Computed values

## AgAlSiO4 in R3c
DFT-HSE06 results
calculated band gap: 4.21 eV

## Zr5CdP4Te2 in P-3m1
DFT-r2SCAN results
calculated band gap: 0.00 eV

## NbV3O10 in Pmn21
DFT-HSE06 results
calculated band gap: 3.05 eV

## La2MgSiO6 in R-3
DFT-HSE06 results
calculated band gap: 5.44 eV

## half-Heusler NbIrSn
DFT-HSE06 results
calculated band gap: 1.29 eV

## GaAl4P5 in P21
DFT-HSE06 results
calculated band gap: 2.54 eV

## β-Li3TaO4
G0W0 with spin-orbit coupling results
calculated band gap: 7.15 eV
expt.: smallest direct gap = 4.85 eV (diffuse reflectance)

## Ca2V2O7 in P-1
DFT-HSE06 results
calculated band gap: 4.55 eV
expt.: band gap = 2.67 eV (powder, UV-visible absorption edge)

## Te16SeO47 in C2
r2SCANh results
calculated band gap: 0.76 eV

## PbH6C2P2O6 in P63
DFT-HSE06 results
calculated band gap: 4.44 eV

## Ba2CdO3 in Pnma
DFT-HSE06 results
calculated band gap: 2.27 eV

## GaAl3O6 in P21
DFT-r2SCAN results
calculated band gap: 5.31 eV
expt.: GaAl3O6 (alloy, R-3c): band gap = 7.88 eV (film, XPS energy-loss onset)

## CsBa4Hf2Ta3O16 in P4/mmm
DFT-r2SCAN results
calculated band gap: 1.86 eV

## Co2OsGe4Te2 in Pc
DFT-r2SCAN results
calculated band gap: 0.00 eV

## Sr2CaTi3O9 in P4/mmm
DFT-HSE06 results
calculated band gap: 3.36 eV

## SrAl2O4 in Fd-3m
DFT-HSE06 results
calculated band gap: 4.97 eV
expt.: SrAl2O4 (P21): band gap = 6.5 eV

## Ca10As2S7 in Cmc21
DFT-HSE06 results
calculated band gap: 1.41 eV

## PbBi2O4 in Cmcm
DFT-HSE06 results
calculated band gap: 2.00 eV

## KBa4GeSe4 in P-42m
DFT-HSE06 results
calculated band gap: 0.60 eV

## Ca7Y8Mn8GeNb8O48 in P1
DFT-HSE06 results
calculated band gap: 3.17 eV

## Mg3Se2I2 in R-3m
DFT-r2SCAN results
calculated band gap: 2.85 eV

## YAgTe2 in P3m1
DFT-HSE06 results
calculated band gap: 1.72 eV

## CoPd2 in I4/mmm
DFT-r2SCAN results
calculated band gap: 0.00 eV

## HoCd2NbO6 in P21
DFT-HSE06 results
remark: 4f levels left out
calculated band gap: 4.26 eV